Calculated properties

As measured, MnNi3 (Pm-3m) has an ordered moment of 3.18 μB (for Mn, ordered alloy, average Mn moment) and a saturation magnetisation of 1 T (L1_2). Calculations on L12 MnNi3 (Pm-3m) with r2SCAN yield a largest atomic magnetic moment of 3.54 μB, a saturation magnetization of 1.45 T, a Fermi-level spin polarization magnitude of 30 % and an energy of the lowest non-ferromagnetic order relative to the ferromagnetic state of 97 meV per magnetic atom.

With r2SCAN, we obtain for Ba2AlGe2 (#12) (remark: the magnetic order is undecided) a largest atomic magnetic moment of 0.04 μB, a saturation magnetization of 0.02 T and a Fermi-level spin polarization magnitude of 41 %.

With r2SCAN, we obtain for Y2IrO6 (P21/c) a largest atomic magnetic moment of 1.13 μB, a saturation magnetization of 0.00 T and an energy of the lowest non-ferromagnetic order relative to the ferromagnetic state of -30 meV per magnetic atom.

In experiments on Sr3Fe2O7 (I4/mmm), the ordered moment is 3.58 μB (for Fe, give or take 0.11, the in-plane moment of an elliptical helix, smaller along c, at 10 K, by neutron diffraction, on a single crystal). With r2SCAN+U, we obtain for Ruddlesden-Popper Sr3Fe2O7 (remark: the magnetic order is undecided) a largest atomic magnetic moment of 3.48 μB, a saturation magnetization of 0.62 T, a Fermi-level spin polarization magnitude of 100 % and an energy of the lowest non-ferromagnetic order relative to the ferromagnetic state of 1.5 meV per magnetic atom.

With r2SCAN+U, we obtain for Ca3HgCo16O32 (#1) (remark: the magnetic order is undecided) a largest atomic magnetic moment of 1.08 μB, a saturation magnetization of 0.00 T and an energy of the lowest non-ferromagnetic order relative to the ferromagnetic state of -14 meV per magnetic atom.

Calculations on NiVF6 (#148) with r2SCAN+rVV10 yield a largest atomic magnetic moment of 1.71 μB and a saturation magnetization of 0.00 T.

Calculations on MgGaVO4 (#91) with r2SCAN+U yield a largest atomic magnetic moment of 1.51 μB, a saturation magnetization of 0.00 T and an energy of the lowest non-ferromagnetic order relative to the ferromagnetic state of -53 meV per magnetic atom.

Calculations on Hg8Cd3RuTe12 (#1) with r2SCANh yield a largest atomic magnetic moment of 1.10 μB and a saturation magnetization of 0.02 T.

Calculations on Mn2ScO5 (#63) with r2SCAN yield a largest atomic magnetic moment of 2.89 μB, a saturation magnetization of 0.00 T, a Fermi-level spin polarization magnitude of 0.00 % and an energy of the lowest non-ferromagnetic order relative to the ferromagnetic state of -41 meV per magnetic atom.

In the lab, CoO (NaCl type) shows an ordered moment of 3.8 μB (for Co, low temperature, type 2 structure, moment 11.5 deg from [001], neutron diffraction). Calculations on zinc-blende CoO with r2SCAN+U yield a largest atomic magnetic moment of 2.44 μB, a saturation magnetization of 0.00 T and an energy of the lowest non-ferromagnetic order relative to the ferromagnetic state of -90 meV per magnetic atom.

Calculations on HoCoC (#131) with r2SCAN (remark: 4f moments left out) yield a largest atomic magnetic moment of 1.32 μB, a saturation magnetization of 0.00 T, a Fermi-level spin polarization magnitude of 0.00 % and an energy of the lowest non-ferromagnetic order relative to the ferromagnetic state of -63 meV per magnetic atom.

With r2SCAN+U, we obtain for double perovskite Tb2NiMnO6 (remark: 4f moments left out) a largest atomic magnetic moment of 2.71 μB, a saturation magnetization of 0.53 T and an energy of the lowest non-ferromagnetic order relative to the ferromagnetic state of 15 meV per magnetic atom.

Calculations on NiCrO4 (#63) with r2SCAN yield a largest atomic magnetic moment of 1.57 μB, a saturation magnetization of 0.00 T and an energy of the lowest non-ferromagnetic order relative to the ferromagnetic state of -15 meV per magnetic atom.

With r2SCAN, we obtain for Na6Sr18CdRu5O36 (P-3) (remark: the magnetic order is undecided) a largest atomic magnetic moment of 1.52 μB, a saturation magnetization of 0.15 T and a Fermi-level spin polarization magnitude of 100 %.

With r2SCAN, we obtain for Gd7Sc8OsO16 (#160) (remark: the magnetic order is undecided) a largest atomic magnetic moment of 6.87 μB and a saturation magnetization of 0.00 T.

Calculations on GdRhIn2 (#63) with r2SCAN yield a largest atomic magnetic moment of 7.11 μB, a saturation magnetization of 0.99 T, a Fermi-level spin polarization magnitude of 15 % and an energy of the lowest non-ferromagnetic order relative to the ferromagnetic state of 13 meV per magnetic atom.